HSE06 predicts that La6RuI10 (P-1) has a calculated bandgap energy of 0.51 eV. r2SCAN gives rhombohedral Yb6Nb13C18 (R-3m) a calculated bandgap energy of 0.00 eV. r2SCAN+rVV10 gives monoclinic GeO(OH)2 (P21) a calculated bandgap energy of 3.48 eV. HSE06 predicts that trigonal CsTl3Mo2O8 (P-3m1) has a calculated bandgap energy of 4.06 eV. r2SCAN predicts that tetragonal LiAl5Te8 (P-42m) has a calculated bandgap energy of 1.51 eV. r2SCAN+rVV10 gives monoclinic magnesium gallium selenide (MgGa2Se4) (P2/m) a calculated bandgap energy of 1.60 eV. In experiments on MgGa2Se4 (defect chalcopyrite-like, tetragonal, I-4), the band gap is 2.96 eV (powder, 300 K, UV-Vis-NIR diffuse reflectance). HSE06 predicts that tetragonal CuMgZnAlSe4 (I-4) has a calculated bandgap energy of 2.53 eV. HSE06 gives hexagonal MgAl2SiC3 (P63mc) a calculated bandgap energy of 2.56 eV. HSE06 with spin-orbit coupling predicts that trigonal B14As3P11 (P3m1) has a calculated bandgap energy of 1.26 eV. r2SCAN+U+rVV10 predicts that monoclinic Cu2Ti5O12 (P21/c) has a calculated bandgap energy of 1.86 eV. HSE06 gives orthorhombic BaLaSiO3N (Pnma) a calculated bandgap energy of 4.20 eV. HSE06 predicts that Ca6La6BiGa17O6S36 (P1) has a calculated bandgap energy of 3.07 eV. HSE06 predicts that tetragonal lithium gallium sulfide (LiGaS2) (I-42d) has a calculated bandgap energy of 4.27 eV. Experimentally, LiGaS2 (orthorhombic Pna21) has a band gap of 4.15 eV (single crystal, optical absorption). HSE06 predicts that MgB3N (Immm) has a calculated bandgap energy of 1.02 eV. HSE06 predicts that orthorhombic PtTi9O20 (P21212) has a calculated bandgap energy of 2.81 eV. HSE06 predicts that orthorhombic GeB4O7 (Pmn21) has a calculated bandgap energy of 5.57 eV.